DFT results

formula & symmetry & system & theory & remark & result & experiment \\
\hline
AlNbC2 & P63mc & - & PET-OMAD-S (machine-learned potential) & - & ΔE$_{f}$ 0.12 eV atom⁻¹ & - \\
CsRb$_{2}$CrF$_{7}$ & No. 127 & - & PBE+U & - & maximum spin magnetic moment on a single atom 2.000 μB & - \\
Li5PS4Cl2 & Amm2 & +1.5% uniaxial strain along [010], other dimensions held & r²SCAN & doubtful & maximum first-shell bond length around lithium 2.715 Å & - \\
19H-SiC & No. 156 & (11$\bar{2}$0) plane strained biaxially by +0.75% & r²SCAN & - & mean atomic volume 10.5 Å3/atom & unstrained SiC (P3m1): volume = 10.34 Å³/atom (diffraction) \\